Simulation summary

With r2SCAN+rVV10, we obtain for HfSiTe3 (Pnma) a magnetization M of 0.00 μ_B/atom.
Calculations on Li3Nb4VO12 (P1) with DFT-r2SCAN yield a hyperbolic window width ΔE of 0.00 eV, a C* (CIE L*C*h) of 10, a CIELAB lightness of 42, an a* of 10, a CIE b* of 0.0 and a lowest plasma energy Ep over electric-field directions of 0.92 eV.
With r2SCAN+rVV10, we obtain for Al2CS (I-42d) a volume per atom of 15.2 Å3/atom.
Calculations on palmierite-type Ba3Nb2O8 (R-3m) with HSE06, on the structure from r2SCAN yield a HSE06 electronic dielectric constant of 3.43.
With r2SCAN+rVV10, harmonic, we obtain for InAsTe3 (R3m) a lowest Γ-point optical phonon frequency (r2SCAN, negative if imaginary) of 39 1/cm, a highest zone-centre mode frequency from r²SCAN, neglecting LO–TO splitting of 188 1/cm, a r2SCAN frequency of the softest cell-doubling mode (imaginary shown as negative) of -16 1/cm, a r2SCAN most negative phonon frequency (0 if no imaginary modes) of -16 1/cm and a highest r2SCAN phonon frequency of 189 1/cm.
With vdW-DF-cx, we obtain for SbSiTe3 (R-3) a magnetization M of 0.00 μ_B/atom.
With DFT-r2SCAN, we obtain for Fe3Pd4 (I4/mmm) a ΔEf of -0.13 eV per atom.
With r2SCAN+rVV10, we obtain for Ga2TeS2 (I4_1md) a dh of 0.8 pC/N, a lowest eigenvalue of the piezoelectric strain tensor d_3jk (field along polar axis 3) of -1.7 pC/N, a max. piezoelectric shear coefficient d_shear of 3.5 pC/N and a largest squared coupling factor of the thickness-shear mode of 0.5 %.
With DFT-r2SCAN, we obtain for CoZn4 (I4/m) a bulk modulus B0 of 121 GPa.
With r2SCAN, for the best-conducting or the mean polarisation, we obtain for Er6MnTe2 (P-62m) (remark: above a zero of ε1 at 0.75 eV that is too damped to count) a lowest plasmon energy (best-conducting or mean polarization) of 14.56 eV.
With DFT-r2SCAN, we obtain for Sn5W8O22 (P6_3/m) a volume per atom of 13.8 Å3/atom.
Calculations on ferroelectric lithium metatantalate with r2SCANh yield a ΔEf of -2.96 eV per atom. Experiment gives LiTaO3 (R3c) a formation enthalpy of -1416 kJ/mol (rhombohedral, powder, 298 K, oxide melt solution calorimetry with thermochemical cycle).
Calculations on Zr3GeO8 (I-42m) with DFT-r2SCAN yield a shear modulus of 64.1 GPa and a Young's modulus of 175 GPa.
With r2SCAN+rVV10, we obtain for germanium monoselenide(010) (Cmcm) an electron work function of 4.76 eV. When GeSe (Pnma) is measured, the work function is 5.27 eV (photoemission).
With DFT-r2SCAN, we obtain for orthorhombic iron disilicide a lattice thermal conductivity along the a axis at 300 K from the Boltzmann transport equation with r2SCAN of 26.59 W m-1 K-1, a b-axis κl at T = 300 K obtained by solving the BTE with the r²SCAN functional of 26.92 W m-1 K-1, a phonon thermal conductivity along the c axis at 300 K from r2SCAN Boltzmann transport calculations of 27.23 W m-1 K-1, a phonon MFP at 50% of cumulative κL at 300 K from the Boltzmann transport equation with r2SCAN of 53.9 nm, a lattice contribution to the thermal conductivity at 300 K (directional average, single isotope per element, r2SCAN + BTE) of 27.83 W m-1 K-1 and a r2SCAN BTE 4ph share of heat-carrying phonon scattering at T = 300 K of 3.0 %. In experiments on it, the thermal conductivity is 4 W/(m K) (300 K) and the thermal conductivity is 11.5 W/(m K) (293 K).
With DFT-r2SCAN, we obtain for Ni5Ge (Cmme) a density ρ of 9.32 g/cm³, a decomposition energy ΔEd (compound minus competing phases) of 41 meV/atom, a cohesive energy per atom of 4.65 eV per atom and an electronic density of states at the Fermi level N(EF) of 0.95 per eV per atom.
Calculations on Sr2CuGaO3S (P4/nmm) with r2SCAN with independent particles and HSE06's gap, where absorption reaches 1 per μm yield an optical absorption edge taken at α = 1 μm⁻¹ of 2.22 eV.
Calculations on Nb3Te2 (I4/mmm) with phonons alone in r2SCAN, at 300 K yield an electron λ_mfp (300 K, r2SCAN) of 5.5 nm.
With r2SCAN+rVV10, we obtain for ilmenite-type ZnMnO3 (remark: the magnetic order is undecided) a magnetization M of 0.60 μ_B/atom.
Calculations on Ca3SbBO3 (P63/mmc) with DFT-r2SCAN yield a bulk modulus B0 of 67 GPa.
Calculations on RhBiSb (P2_1/c) with vdW-DF-cx yield a magnetization M of 0.00 μ_B/atom.
With DFT-r2SCAN, we obtain for delafossite CuAlO2 (R-3m) a ΔEf of -2.29 eV per atom.
Calculations on Mg2Cd2TeSe3 (C2) with DD-RSH-CAM with spin-orbit coupling yield a calculated DD-RSH-CAM Eg(min. direct) − Eg(fundamental) of 0.00 eV.
With DFT-HSE06, we obtain for BaGeTeO6 (P312) a calculated direct gap Eg^dir of 5.29 eV, a calculated E_gap with SO coupling of 5.13 eV, a density ρ of 5.47 g/cm³ and a decomposition energy ΔEd (compound minus competing phases) of -60 meV/atom.